Calculated properties

GeSi₂N₄ in No. 11 | mBJ | calculated widest gap near the Fermi level 5.038 eV | calculated gap between filled and empty levels 5.038 eV
ordered Cd₀.₂₅Hg₀.₂₅Zn₀.₅S in No. 160, Se-on-S substitution (next to 3 Hg and 1 Zn), 1 out of 16 | DFT (PBEsol) | calculated widest gap near the Fermi level 0.507 eV | calculated gap between filled and empty levels 0.507 eV
ordered Cd₀.₅Hg₀.₅Te in No. 8 | DFT (r2SCAN) | calculated widest gap near the Fermi level 0.271 eV | calculated gap between filled and empty levels 0.271 eV
CsNC in No. 38, neutral C self-interstitial, 36 atoms per supercell | HSE06@PBE | calculated widest gap near the Fermi level 3.596 eV | calculated gap between filled and empty levels 3.596 eV
Ga₂ScN₃ in No. 186 | HSE06+D3(BJ) | calculated widest gap near the Fermi level 3.220 eV | calculated gap between filled and empty levels 3.220 eV
ScAlO₃ in No. 161, neutral Sc vacancy defect, 40 atoms per supercell | DFT (PBE) | calculated widest gap near the Fermi level 4.181 eV | calculated gap between filled and empty levels 0.000 eV
cinnabar (HgS) | hybrid DFT (HSE06) (remark: doubtful: the result may owe much to the strain of another method's geometry) | calculated widest gap near the Fermi level 2.517 eV | calculated gap between filled and empty levels 2.517 eV [experiment: band gap 2.0 eV]
ordered Sn₀.₅Si₀.₅HfO₄ in No. 47, Bi-on-Hf substitution (site 2 of 2), 1 out of 6 | DFT (r2SCAN) | calculated widest gap near the Fermi level 1.772 eV | calculated gap between filled and empty levels 0.000 eV
zinc-blende ZnS in F-43m, As substituting for S, 1 in 16 | DFT (LDA) | calculated widest gap near the Fermi level 1.738 eV | calculated gap between filled and empty levels 0.000 eV [experiment: undoped ZnS (sphalerite, F-43m): band gap 3.6 eV (at Γ)]
RbAu3O2 in P-3m1, neutral Rb vacancy, 36-atom cell | DFT (PBE) | calculated widest gap near the Fermi level 1.805 eV | calculated gap between filled and empty levels 0.000 eV
Cs3Rb3Cl3IBr2 in Cmm2, Se substituting for Br, 1 in 6 | hybrid DFT (HSE06) | calculated widest gap near the Fermi level 3.080 eV | calculated gap between filled and empty levels 1.258 eV | net spin moment of the cell 1 μB | largest spin moment on one atom 0.759 μB
In₅BN₆ in No. 8, neutral N self-interstitial, 36 atoms per supercell | r²SCAN0+D4 | calculated widest gap near the Fermi level 1.095 eV | calculated gap between filled and empty levels 1.095 eV | net spin moment of the cell 1 μB | largest spin moment on one atom 0.346 μB
ScBi2FeO6 in R3, Sn substituting for Fe, 1 in 4 | DFT (r2SCAN) (remark: not the ground state) | calculated widest gap near the Fermi level 1.787 eV | calculated gap between filled and empty levels 0.000 eV
ordered Hf₀.₂₅Ti₀.₇₅O₂ in No. 8, Nb-on-Ti substitution (11-fold site), doped with 16.7% niobium | r²SCANh | calculated widest gap near the Fermi level 3.691 eV | calculated gap between filled and empty levels 0.000 eV
GaAl₅N₆ in No. 8, C-on-N substitution (site 2 of 6), 1 out of 18 | hybrid DFT (HSE06) | calculated widest gap near the Fermi level 3.004 eV | net spin moment of the cell 1 μB | largest spin moment on one atom 0.371 μB
GaAlAs2 in Pmn21, Ge substituting for As (next to 3 Al and 1 Ga), 1 in 16 | DFT (r2SCAN) | calculated widest gap near the Fermi level 1.530 eV | calculated gap between filled and empty levels 0.000 eV
3R-CuInO₂, Hg-on-In substitution, 1 out of 7 | hybrid DFT (HSE06) | calculated widest gap near the Fermi level 0.928 eV | calculated gap between filled and empty levels 0.000 eV | net spin moment of the cell 1 μB | largest spin moment on one atom 0.184 μB
ordered WSe₁.₅S₀.₅, As-on-S substitution in a sheet, doped with 25% arsenic | HSEsol | calculated widest gap near the Fermi level 1.538 eV | calculated gap between filled and empty levels 0.512 eV | largest spin moment on one atom 0.155 μB
Na3AlP2 in C2/c, Si substituting for P, 1 in 8 | RPBE | calculated widest gap near the Fermi level 0.989 eV | calculated gap between filled and empty levels 0.108 eV
SnGe2SiO8 in P2, neutral O vacancy (site 3 of 4), 24-atom cell | revTPSS | calculated widest gap near the Fermi level 1.960 eV | calculated gap between filled and empty levels 1.960 eV
KLuS₂ in No. 12, P-on-S substitution, (101̄0)-oriented, in-plane biaxial strain of -1.5%, 1 of 18 sites doped | r²SCAN0 (remark: doubtful) | calculated widest gap near the Fermi level 1.740 eV [experiment: KLuS2 (R-3m): optical gap 4.03 eV (at room temperature, by photoluminescence excitation, on Eu-doped single-crystalline platelets)]
TiSi₂O₆ in No. 5, Nb-on-Ti substitution, 1 out of 4 | r²SCAN+rVV10 | calculated widest gap near the Fermi level 4.337 eV | calculated gap between filled and empty levels 0.353 eV
ordered MoS₀.₅Se₁.₅ in No. 156, neutral S-on-Se antisite (site 1 of 3), 24 atoms per supercell | HSE03 | calculated widest gap near the Fermi level 1.042 eV | calculated gap between filled and empty levels 1.042 eV
c-Si | PW91 | calculated widest gap near the Fermi level 0.610 eV | calculated gap between filled and empty levels 0.610 eV [experiment: band gap 1.11 eV (diamond, 298 K)]
ordered Hf₀.₅Zr₀.₅O₂ in No. 4, neutral Hf-on-Zr antisite, 24 atoms per supercell | HSE06@PBE | calculated widest gap near the Fermi level 5.672 eV | calculated gap between filled and empty levels 5.672 eV
SnPb₃Te₄ in No. 160, Li-on-Sn substitution, 1 out of 4 | DFT (PBEsol) | calculated widest gap near the Fermi level 0.478 eV | calculated gap between filled and empty levels 0.000 eV
In₄Al₂As₅Sb in No. 8 | RPBE+D3 | calculated widest gap near the Fermi level 0.258 eV | calculated gap between filled and empty levels 0.258 eV
ordered In₀.₅Ga₀.₅S in No. 160, Sn-on-Ga substitution, 1 out of 7 | PBE+D3(BJ) | calculated widest gap near the Fermi level 0.432 eV | calculated gap between filled and empty levels 0.000 eV
Ge3Si3N8 in P-6 | hybrid DFT (HSE06) | calculated widest gap near the Fermi level 4.553 eV | calculated gap between filled and empty levels 4.553 eV
YAl₂N₃ in No. 11, C-on-N substitution (next to 3 Al and 3 Y), 1 out of 12 | DFT (LDA) | calculated widest gap near the Fermi level 1.078 eV | calculated gap between filled and empty levels 0.000 eV
MgZn₂Te₃ in No. 8, Al-on-Mg substitution (site 2 of 2), doped with 25% aluminum | DFT (LDA) | calculated widest gap near the Fermi level 1.071 eV | calculated gap between filled and empty levels 0.000 eV
ordered AlTe₀.₂₅Se₀.₅S₀.₂₅ in No. 156, neutral S vacancy defect, 32 atoms per supercell | HSE06@PBE | calculated widest gap near the Fermi level 0.759 eV | calculated gap between filled and empty levels 0.759 eV